Simulation summary

Compound, Space group, Theory, Volume [Å³ per atom], lab value
PuNi3-type ThFe3, -, r2SCAN, 16.4, volume 16.27 Å³/atom (diffraction)
Zr5AlSb3, P6_3/mcm, r2SCAN, 21.2, -
KNi4(PO4)3, Pnnm, r2SCAN+U, 11.9, volume 11.83 Å³/atom (diffraction)
La2NiCu, P2_1/m, r2SCAN, 24.1, -
Sr2LaSnSe5, Cmc21, r2SCAN+rVV10, 29.0, -
C9H18Cl2N6OS, P-1, r2SCAN+rVV10, 9.8, -
CsRbAu2Hg2, P-3m1, r2SCAN, 34.0, -
K4LiCu3F12, Im-3m, r2SCAN, 12.7, -
Li2Ba2UO6, R-3m, r2SCAN, 14.9, -
La2ScIn, I4/mmm, r2SCAN, 29.5, -
TiRuC, P-62m, r2SCAN, 11.0, -
BaPd4In6, I-42m, r2SCAN, 23.0, -